Calculated properties

crystal & space group & system & method & remark & result & experiment \\
\hline
TaNbC$_2$ & P3m1, no. 156 & molybdenum atom occupying a tantalum lattice site (Mo$_{\mathrm{Ta}}$), 1 of 9 replaced & PET-OMAD-S (machine-learned potential) & - & substitutional energy -0.09 eV & - \\
TiMo$_5$(101) & P4/mmm, no. 123 & film thickness 6.0 Å & MACE-MPA-0 (machine-learned potential) & - & surface energy σ 2.99 J/m² & - \\
alpha-LiAlO$_2$ & - & neutral interstitial fluorine atom (F$_{\mathrm{i}}$), supercell size: 28 atoms & DFT (LDA) & - & largest host-atom relaxation distance 0.449 Å & - \\
InS & P6$_3$/mmc, no. 194 & silicon atom occupying an indium lattice site (Si$_{\mathrm{In}}$), 1 of 16 replaced & PBE+D3(BJ) & doubtful & total magnetization of the cell 0.104 Bohr magnetons; highest spin magnetic moment among all atomic sites 0.008 Bohr magnetons & - \\
C15 CaPt$_2$ & - & gold atom occupying a platinum lattice site (Au$_{\mathrm{Pt}}$), Au doping level: 6.25% & DFT-PBE & - & density of states N(E) averaged over approximately E$_F$ ± 0.4 eV 0.601 states/eV per atom & - \\
La$_3$Al$_{11}$ & C2/m, no. 12 & - & DFT (LDA) & - & density of states N(E) averaged over approximately E$_F$ ± 0.4 eV 0.388 states/eV per atom & - \\
CsICl$_2$ & R-3m, no. 166 & - & HSE06@PBE & - & calculated electronic band gap 3.30 eV & - \\
SnPtS$_4$ & C2/m, no. 12 & two-dimensional structure, 1 layer thick & PBE+D3(BJ) & - & heat of formation -0.42 eV per atom & - \\
Al$_4$P$_3$As & I2$_1$2$_1$2$_1$, no. 24 & - & r²SCAN+D3(BJ) & doubtful: it includes the strain energy of another functional's geometry & heat of formation -0.69 eV per atom & - \\
SnSSe & P-3m1, no. 164 & two-dimensional structure, 3 layers thick & PBE0@PBE & - & calculated lowest direct bandgap 2.600 eV & - \\
Ag(111) & - & film thickness 4.8 Å & WC & - & calculated electronic band gap 0.00 eV & bulk Ag (Fm-3m): band gap = 0 eV (a metal, no gap) \\
HfTiO$_4$(001) & P2$_1$, no. 4 & film thickness 15.1 Å & DFT-PBE & - & ionization potential 4.36 eV & - \\